Calculated properties

Calculations on Pb2InNbO6 [P4/mmm] with MACE-MPA-0 (machine-learned potential) yield a mean atomic volume of 14.4 Å3/atom.

With LDA, we obtain for In4PAs3 [I-42m] an enthalpy of formation of -0.22 eV per atom.

Calculations on ZrTi6PtSi8 [Pm] (+2.25% uniaxial strain along [001]) with r²SCAN yield a mean atomic volume of 15.3 Å3/atom.

With PBE, we obtain for WMoN2 [Pmm2] (+4.5% biaxial strain in the (010) plane) a mean atomic volume of 10.9 Å3/atom.

With MEAM (force field), we obtain for Mn [I4/mmm] (at a pressure of 6 GPa) a H − H_bcc of -8.170 meV/atom.

Calculations on MnCoGe [P6_3/mmc] ((0001)-plane biaxial strain: +1%) with PBEsol yield a net magnetic moment μ of 0.97 μ_B/atom. When MnCoGe (hexagonal Ni2In-type, P63/mmc) is measured, the saturation moment per atom is 0.9267 μB (literature measurement).

Calculations on Pd4Se [P-42_1c] with PBEsol yield a mean atomic volume of 15.4 Å3/atom.

Calculations on TaWN2 [P4/mmm] (cell parameters taken from TaNbN2) with revTPSS (remark: doubtful) yield a Fermi velocity averaged over the Fermi surface of 6.361 10⁵ m/s.

With PBEsol, we obtain for Ba2HfZrO6 [P4/mmm] a mean atomic volume of 14.5 Å3/atom.

Calculations on NaLiSiH6 [F-43m] ([111] axis strained uniaxially by +1%) with PBE yield a mean atomic volume of 9.8 Å3/atom.

With LDA, we obtain for ZrHfCN [R3m] an enthalpy of formation of -1.78 eV per atom.

Calculations on AuCu3Ge4 [P2/m] with PBE yield a DOS within ~0.2 eV of E_F of 0.342 states/eV per atom.

With PET-OMat-S (machine-learned potential), we obtain for CoCu [Imma] a Hill-averaged shear modulus G_H of 68.32 GPa, a Hill-averaged Young's modulus of 180.8 GPa, a maximum zone-centre vibrational frequency of the computational cell of 281.5 cm⁻¹, an energy relative to the R-3m ordering of 17.23 meV/atom, a ν_H of 0.323 and a speed of sound (longitudinal, polycrystalline) of 5.397 km s⁻¹.

With LAK, we obtain for TiTa2Co9 [P4/mmm] (at a pressure of 10 GPa) a mean atomic volume of 11.6 Å3/atom.

Calculations on InI [Cmcm] (+0.8% uniaxial strain along [010]) with r2SCAN+D3(BJ) yield a direction-averaged hole mass m_h (harmonic mean) of 0.277 m₀.

Calculations on InAl3P2As2 [Pm] ((001)-plane biaxial strain: +1.6%) with LDA yield a calculated electronic band gap of 1.02 eV.